Computed values

As2 Hg1 O6 [P-31m], V_O× by r²SCAN => total magnetic moment difference (cell with one vacancy minus perfect cell) 0.00 μB
famatinite-type Cu3AsSe4 by HSEsol => ΔH_f -0.25 eV/atom [expt.: formation enthalpy = -146.3 kJ/mol, or -0.1895 eV/atom (powder, 298 K, EMF)]
Ga1 Ni6 Si1 [P4/mmm] by r²SCAN => ΔH_f -0.36 eV/atom
Cu1 In4 Pt1 [P4/mmm], (100) surface by r²SCAN => surface energy γ 0.95 J/m²
Ga3 Ti4 V1 [I4/mmm], (213) surface by r²SCAN => surface energy γ 2.16 J/m²
Cd3 Li1 [P6_3/mmc], (10-10) surface, slab: large by RPBE (remark: relaxed again to a volume 10% larger than its try's) => hydrogen adsorption energy calculated with the RPBE functional 0.37 eV, sulfur adsorption energy calculated with the RPBE functional -0.99 eV, RPBE adsorption energy difference E_ads(H) − E_ads(S) 1.36 eV
K1 S4 Si1 Y1 [P2_1], gap: HSE06, wavelength: 589, thickness: 500 by r²SCAN => computed E_P at the smallest direct gap 0.01 eV
Ga1 Pt11 S24 [R-3] by rev-vdW-DF2 => average volume per atom 18.1 Å3/atom